When tetragonal ordered Sr0.5Ca0.5TiO3 (#121) (under biaxial strain of -3.6% in the (001) plane) is calculated with r²SCAN (remark: doubtful), the CBM effective mass is 0.97 m_e.
We ran PET-OMat-S (machine-learned potential) on orthorhombic GaB3P4 (#38) (ordered, space group Ima2) and found that its formation energy from the elements is -0.20 eV per atom.
We ran PET-MAD-S 1.6 (machine-learned potential) on CsSnI2Br perovskite (P4/mmm) and found that its minimum optical phonon frequency ω_min at the Γ point (imaginary modes negative) is 10.88 cm^-1.
We ran LDA on SbAlSe2Te (R3m) (on the lattice of SbGaSe2Te) and found that its computed direct gap Eg,dir is 0.471 eV.
We ran GGA-PBE on argutite (GeO2) (+2.4% (001) biaxial strain, out-of-plane dimension fixed) and found that its minimum optical phonon frequency ω_min at the Γ point (imaginary modes negative) is 165.4 cm^-1.
We ran GGA-PBE on tetragonal Sr2HfSnO6 (#83) and found that its computed direct gap Eg,dir is 3.997 eV.
When EuGa3Al (I4mm) (+0.8% uniaxial strain along [001]) is calculated with GGA-PBE, the average volume per atom is 21.0 Å³ per atom.
When Ti5MoIr6 (Pm) (-1.5% biaxial strain in the (010) plane) is calculated with PET-OMAD-S (machine-learned potential), the strain energy is 7.423 meV/atom and the mean in-plane normal stress in the tension-positive convention is -5.609 GPa.
We ran LDA on rhombohedral Li2NbVF6 (#146) (remark: doubtful) and found that its CBM effective mass is 2.61 m_e.
We ran HSE06@PBE on hexagonal InTe (#187) and found that its computed energy band gap is 0.73 eV. Experimentally, InTe (tetragonal TlSe-type, I4/mcm) has a band gap of 0.4 eV (77 K, scanning tunnelling spectroscopy).
When Zn4Ta2O9 (P-3c1) (-1.5% biaxial strain in the (0001) plane) is calculated with r²SCAN, the CBM effective mass is 0.60 m_e.
When Ag2GaInTe4 (I-4) is calculated with LDA, the formation energy from the elements is -0.22 eV per atom.
When orthorhombic PtNi3Si4 (#65) (keeping the PtNi3Al4 lattice) is calculated with GGA-PBEsol, the mean distance to the closest neighbouring atom is 2.485 Å and the ⟨dNN⟩ (Si site, 14-fold coordination) is 2.695 Å.
When hexagonal FePd (#194) is calculated with GGA-PBE, the magnetic moment is 1.63 μ_B/atom. When Fe0.5Pd0.5 (alloy, Fm-3m) is measured, the saturation moment per atom is 1.586 μB.
When cubic CoFe (#221) (uniaxial ε_[111] = +2%, ε⊥ = 0) is calculated with GGA-PBEsol, the mean distance to the closest neighbouring atom is 2.428 Å, the shortest Co–X distance (X in the first shell) is 2.428 Å and the longest Co–neighbour distance in the first coordination sphere is 2.471 Å.
When monoclinic LaY2LuO6 (#8) is calculated with MACE-MPA-0 (machine-learned potential), the average volume per atom is 14.6 Å³ per atom.
We ran GGA-PBEsol on monoclinic LiCu7O4 (#10) and found that its formation energy from the elements is -0.59 eV per atom.
We ran MACE-MPA-0 (machine-learned potential) on tetragonal ScTaO4 (#115) and found that its average volume per atom is 10.8 Å³ per atom.
When W (Im-3m) is calculated with GGA-PBEsol, the average volume per atom is 15.7 Å³ per atom. Experiment gives W (Im-3m) a volume of 15.85 Å³/atom (298 K, diffraction).
We ran rSCAN on orthorhombic Mg5Zn2O7 (#71) and found that its CBM effective mass is 0.35 m_e.
We ran MACE-MPA-0 (machine-learned potential) on L10 PtZn (remark: without LO-TO splitting) and found that its top zone-centre optical mode is 176 cm^-1.
When L12 ScPd3 is calculated with MACE-MPA-0 (machine-learned potential), the formation energy from the elements is -0.85 eV per atom.
When trigonal LaLuO3 (#156) (uniaxial ε_[11-20] = +1.5%, ε⊥ = 0) is calculated with GGA-PBEsol, the uniaxial stress σ (positive in tension) is 3.289 GPa.
We ran HSE06@PBE on tetragonal LiInO2 (#141) (under 10 GPa pressure) and found that its computed direct gap Eg,dir is 4.494 eV.
We ran r2SCAN+D4 on a two-dimensional (2D) nanosheet of Sb2Se2Te and found that its CBM effective mass is 0.12 m_e.
When Cd3ZnS4 (P-43m) is calculated with AM05, the computed energy band gap is 1.19 eV.
We ran MACE-MPA-0 (machine-learned potential) on SrCaSnZrO6 (F-43m) and found that its formation energy from the elements is -2.81 eV per atom.
When trigonal VSe2 (#164) is calculated with PBE+D3(BJ) (remark: not the ground state), the average volume per atom is 18.8 Å³ per atom.
When monoclinic ordered Cd0.625Hg0.375Te (#6) (Pm chemical order, 33% hetero-pairs) is calculated with r²SCAN, the lattice constant a is 8.023 Å, the b-axis length is 4.644 Å, the c-axis lattice parameter is 15.21 Å, the density ρ is 6.402 g cm⁻³, the mean distance to the closest neighbouring atom is 2.841 Å and the cell angle beta (conventional cell) is 90.00 degrees.
We ran MACE-MPA-0 (machine-learned potential) on trigonal BaSb2O6 (#162) and found that its average volume per atom is 16.4 Å³ per atom. As measured, BaSb2O6 (P-31m) has a volume of 15.59 Å³/atom (294 K, diffraction).
When a two-dimensional (2D) nanosheet of TaSn3Se8 is calculated with r2SCAN+rVV10, the electron work function is 5.67 eV.
We ran MS2 on a sheet of TaS2 (+0.75% biaxial strain in its plane) and found that its electron work function is 6.06 eV.